Simulation summary

1. skutterudite-type NiP3: PBE density 4.19 g/cm³, E_hull (compound itself excluded from the hull) -28 meV atom⁻¹, E_coh 4.13 eV/atom, N(E_F) 0.50 per eV per atom; vs experiment: density = 4.19 g/cm³ (CoAs3 type, 291 K)
2. LiNb2O4 (Pnnm): PBE ΔE_f -2.39 eV/atom
3. Cs2CuTaS4 (C2): an optimally tuned hybrid (PBE-based) tuned percentage of short-range HF exchange 27.8 %, spread of the WF selected for tuning 2.64 Å²
4. PbSn2O5 (C2/m): r²SCAN net spin moment 0.00 μ_B/atom
5. LaPd3Pt2 (P6_222): r²SCAN density 12.72 g/cm³, E_hull (compound itself excluded from the hull) -3 meV atom⁻¹, E_coh 5.32 eV/atom, N(E_F) 0.83 per eV per atom
6. Sr3Cu2H9 (P-3m1): r²SCAN net spin moment 0.00 μ_B/atom
7. cubic SrNbO3, bands: r2scan: r²SCAN bandwidth W of the frontier d manifold 3.86 eV, maximum hopping amplitude t_max of the frontier d bands 0.418 eV, on-site energy spread within the frontier d manifold 0.00 eV
8. Co9In2Ga8 (I4/mmm): r²SCAN computed band-gap energy 0.00 eV
9. BaFe2O4 (Cmc2_1): r2SCAN+U average volume per atom 15.6 Å³ per atom; vs experiment: volume = 15.47 Å³/atom (diffraction)
10. MgPuO2(OH)4·2H2O (C2/m): r2SCAN+rVV10 average volume per atom 9.2 Å³ per atom
11. perovskite LaInO3: r²SCAN electronic contribution to the dielectric constant from r2SCAN 4.48
12. Ti2Co4SnSi (R-3m): PBE largest atom-resolved magnetic moment 1.03 μ_B, saturation magnetisation μ_0M_s 0.45 T, absolute DOS spin polarization at E_F 88 %, energy by which FM order is favored over the best competing order 27 meV per magnetic atom